Calculated properties

When Ca2LuSbO6 [R-3] is calculated with HSE, the volume is 13 Å³/atom.

When an Au_Pd center in YPt5Pd2 [Pbam, orthorhombic] (1/8 substitution) is calculated with r²SCAN+SOC, the density of states within about 0.4 eV of the Fermi level is 0.897 states/eV per atom.

When wolframite-type scandium niobate is calculated with DD-r²SCANH, the calculated widest gap near the Fermi level is 5.617 eV and the calculated gap between filled and empty levels is 5.617 eV. When ScNbO4 (P2/c) is measured, the optical gap is 4.8 eV (from a fit with excitons, not a Tauc plot, at room temperature, by diffuse reflectance, on a powder).

We ran r²SCAN+rVV10 on a Sb_Se center in Cu3NbSeTe3 [R3m, rhombohedral] (1/4 substitution) (remark: doubtful: it includes the strain energy of another functional's geometry) and found that its substitution energy is 2.0 eV.